Formula, Space group, Case, measured, Method, Remark, Result
Hf2VS4Se2, C2/m, "two-dimensional crystal, number of layers: 1", -, HSE06+D3(BJ), doubtful: it includes the strain energy of another functional's geometry, formation energy -1.3 eV/atom
Ti3W(001) surface, Cmcm, thickness t = 6.6 Å, -, HSE, -, density of states within about 0.2 eV of the Fermi level 1.065 states/eV per atom
IrAuSn4, -, "(101)-oriented film, parent-cubic {111} orientation, thickness of about 11 Å, with replacement of the outermost tin by indium", -, r²SCAN, -, work function 4.3 eV
dreyerite (BiVO4), -, -, -, MN12-SX, -, theoretical band gap 4.1 eV
SrAgTaS4(100) surface, P2_1/m, thickness t = 11.8 Å, -, GGA-PBEsol, -, ionization potential 5.8 eV
ZrW2O8, C2/m, -, ZrW2O8 (P213): optical gap = 4.0 eV (at an unstated temperature), HSEsol, -, theoretical band gap 4.3 eV
4H(a)-TaSe2, -, "Y_Ta defect (site 3 of 3), doped with 25% yttrium", -, WC, -, density of states within about 0.4 eV of the Fermi level 0.728 states/eV per atom
GaGe2Bi(110) surface, I-42d, thickness t = 4.2 Å, -, GGA-PBEsol, -, density of states within about 0.2 eV of the Fermi level 0.309 states/eV per atom
rock-salt SrS(110) surface, Fm-3m, thickness t = 4.2 Å, bulk SrS (Fm-3m): band gap = 4.1 eV, HSE, -, theoretical band gap 3.6 eV
ZrRu2Si2, I4/mmm, "neutral Si-on-Zr antisite, 25-atom cell, from the pure elements", -, optB88-vdW, doubtful: it includes the strain energy of another functional's geometry, formation energy 3.8 eV
MgSc2Hf(110) surface, P4/mmm, thickness t = 4.5 Å, -, r2SCAN+SOC, -, density of states within about 0.2 eV of the Fermi level 1.149 states/eV per atom
HfNiGe2, P2_1/m, -, -, GGA-PBEsol, -, density of states within about 0.4 eV of the Fermi level 0.336 states/eV per atom
Sn3Ge2Si7, Pm, "P substituting for Ge (next to 3 Si and 1 Sn), 1 in 8", -, GGA-PBEsol, -, theoretical gap between filled and empty levels 0.000 eV
In3GaAs4, Amm2, -, -, PET-MAD-S 1.6 (machine-learned potential), -, volume 28 Å³/atom
2H-CuAlO2, P63/mmc, "Ag substituting for Cu, 1 in 8", -, HSE, doubtful: it includes the strain energy of another functional's geometry, substitution energy 0.8 eV
Pd, R-3m, -, -, r²SCAN, -, density of states within about 0.2 eV of the Fermi level 2.183 states/eV per atom; mean Fermi velocity 2.376 10⁵ m/s